DFT results

Formula, Symmetry, Method, Remark, Result, experiment
Pr₂ScNbO₇, Imma, hybrid DFT (HSE06), 4f levels left out, calculated minimum direct energy gap 4.22 eV, -
KSrSiTe3, Cmcm, hybrid DFT (HSE06), -, calculated minimum direct energy gap 2.75 eV; calculated electronic band gap Eg with SOC included 2.59 eV, -
magnesium carbonate, Pnma, hybrid DFT (HSE06), -, calculated minimum direct energy gap 6.51 eV, -
GePH, R3m, HSE06+D3, -, calculated minimum direct energy gap 2.97 eV; calculated electronic band gap Eg with SOC included 1.84 eV; density 3.33 g/cm^3; formation energy with respect to competing phases 113 meV per atom, -
Cd2ZnBeTe4, I-4, hybrid DFT (HSE06), -, calculated minimum direct energy gap 2.24 eV, -
LiAgCdSiS4, I-4, hybrid DFT (HSE06), -, calculated minimum direct energy gap 3.26 eV, -
LiSbTeO6, R3, DFT (r2SCAN), -, calculated minimum direct energy gap 2.27 eV, -
RbNa₂LiSc₄O₈, P6₃/mmc, hybrid DFT (HSE06), -, calculated minimum direct energy gap 5.98 eV; calculated electronic band gap Eg with SOC included 5.27 eV; density 3.87 g/cm^3; formation energy with respect to competing phases 23 meV per atom, -
MgFe2O4, Imma, hybrid DFT (HSE06), -, calculated minimum direct energy gap 3.09 eV, -
RuP2O6, C2/c, hybrid DFT (HSE06), -, calculated minimum direct energy gap 3.62 eV; calculated electronic band gap Eg with SOC included 3.57 eV, -
chalcopyrite MgSiSb₂, -, r²SCAN+rVV10, -, calculated minimum direct energy gap 1.14 eV, -
germanium monosulfide, I4/m, hybrid DFT (HSE06), -, calculated minimum direct energy gap 1.62 eV; calculated electronic band gap Eg with SOC included 0.84 eV, "GeS (Pnma): smallest direct gap = 1.59 eV (single crystal, 295 K, photoreflectance), band gap = 1.6 eV"
Bi₂SeS₂, R3̄m, HSE06+D3, -, calculated minimum direct energy gap 1.23 eV; calculated electronic band gap Eg with SOC included 0.46 eV; density 7.23 g/cm^3; formation energy with respect to competing phases 52 meV per atom, -
cobalt dichloride, P4₂/nmc, r²SCAN+U+rVV10, -, calculated minimum direct energy gap 3.24 eV, "CoCl2 (R-3m): optical gap = 3.35 eV (single crystal, charge-transfer absorption edge)"
Na2MoO4, Fd-3m, hybrid DFT (HSE06), -, calculated minimum direct energy gap 6.00 eV; calculated electronic band gap Eg with SOC included 5.98 eV, "optical gap = 4.57 eV (absorption edge from [F(R)hv]^2 plot, UV-Vis diffuse reflectance)"
LiCuMgSe2, P3m1, hybrid DFT (HSE06), -, calculated minimum direct energy gap 2.12 eV, -
Na₂Mg₂OS₂, I4/mmm, hybrid DFT (HSE06), -, calculated minimum direct energy gap 4.45 eV, -
Ge₁₁Si₅O₃₂, Cmmm, hybrid DFT (HSE06), -, calculated minimum direct energy gap 3.81 eV, -
thallium magnesium fluoride, Fd3̄m, hybrid DFT (HSE06), -, calculated minimum direct energy gap 1.86 eV, -
SrY₄Si₃O₁₃, P2₁/m, hybrid DFT (HSE06), -, calculated minimum direct energy gap 5.97 eV; calculated electronic band gap Eg with SOC included 5.97 eV, -
Y₃FeO₆, Cmc2₁, r²SCANh, -, calculated minimum direct energy gap 4.22 eV; calculated electronic band gap Eg with SOC included 3.85 eV; density 5.25 g/cm^3; formation energy with respect to competing phases 11 meV per atom, -
Li₃Mn₂Al₃O₈, R3̄m, r²SCAN+U, -, calculated minimum direct energy gap 3.12 eV, -
CuZn2AlTe4, I-42m, hybrid DFT (HSE06), -, calculated minimum direct energy gap 2.26 eV; calculated electronic band gap Eg with SOC included 2.02 eV, -
RbBaScWO6, F-43m, DFT (r2SCAN), -, calculated minimum direct energy gap 2.74 eV, -
Cs₂Sb₂TeSe₃, P1̄, hybrid DFT (HSE06), -, calculated minimum direct energy gap 2.01 eV; calculated electronic band gap Eg with SOC included 1.91 eV, -
Pb3MgSe4, R-3m, hybrid DFT (HSE06), -, calculated minimum direct energy gap 0.88 eV; calculated electronic band gap Eg with SOC included 0.30 eV, -
LaBi3TeO8, Cm, hybrid DFT (HSE06), -, calculated minimum direct energy gap 2.64 eV, -
K3Y3AgMgGaSe3S6, P1, DFT (r2SCAN), -, calculated minimum direct energy gap 2.38 eV; calculated electronic band gap Eg with SOC included 2.17 eV, -
K₃SbO₄, P1̄, hybrid DFT (HSE06), -, calculated minimum direct energy gap 4.16 eV; calculated electronic band gap Eg with SOC included 4.10 eV, -
gallium(III) chloride, P2₁/c, hybrid DFT (HSE06), -, calculated minimum direct energy gap 5.35 eV, -
CsScTe₂, P6₃/mmc, hybrid DFT (HSE06), -, calculated minimum direct energy gap 2.19 eV; calculated electronic band gap Eg with SOC included 1.27 eV, -
CeHf₃O₈, P1, hybrid DFT (HSE06), -, calculated minimum direct energy gap 3.73 eV; calculated electronic band gap Eg with SOC included 3.54 eV, -